Calculated properties

## rock-salt CdS (Fm-3m)
rev-vdW-DF2 results
Hill-averaged shear modulus GH: 35.79 GPa
Hill-averaged Young's modulus: 92.38 GPa
Hill-averaged Poisson ratio: 0.291
longitudinal acoustic velocity (polycrystalline average): 4.595 km/s
isotropic aggregate VS: 2.497 km/s
elastic Debye temperature θD: 301.1 K
experiment: CdS (P63mc): shear modulus = 15 GPa, longitudinal speed of sound = 4.25 km/s (single crystal, low temperature, resonant Brillouin scattering), Debye temperature = 210 K (300 K); CdS (hexagonal, P63mc): Young's modulus = 42 GPa (polycrystal, 293 K), Poisson's ratio = 0.38 (polycrystal, 293 K); CdS (hexagonal, class 6mm, P63mc): transverse speed of sound = 1800 m/s (piezoelectrically stiffened shear mode v4D)

## ScTiIr(010) (Pnma), slab thickness = 8.6 Å
HSE12s results
remark: doubtful: it includes the strain energy of another functional's geometry
surface formation energy: 1.95 J m⁻²

## wurtzite indium monoarsenide, Bi_In defect, 1/18 substitution
DFT (LDA) results
remark: doubtful
cell spin magnetic moment: 0.212 Bohr magnetons
largest on-site spin moment: 0.042 Bohr magnetons

## Zr2NiGe2(010) (C2/m), slab thickness = 7.9 Å
r2SCAN+rVV10 results
E_vac − EF: 4.25 eV

## Mg6InSn (P4/mmm), Pb substituting for In, 1 in 8
TM results
remark: doubtful
density of states N(E) averaged over approximately EF ± 0.4 eV: 0.441 states/eV per atom

## RuCo5Ni4 (Pm), Mn_Co defect (site 3 of 5), Mn doping level: 20%
vdW-DF2 results
density of states N(E) averaged over approximately EF ± 0.4 eV: 1.228 states/eV per atom
degree of spin polarisation around EF: -10.66 %
cell spin magnetic moment: 12.1 Bohr magnetons
largest on-site spin moment: 2.893 Bohr magnetons

## Ca2Cu3(11-20) (P-3m1), slab thickness = 8.2 Å
hybrid DFT (HSE06) results
theoretical E_gap: 0.00 eV

## cobalt monogermanide(100) (Pnma), slab thickness = 5.4 Å
PBEsol+SOC results
theoretical E_gap: 0.00 eV
experiment: bulk CoGe (P213): band gap = 0 eV (metallic, no gap)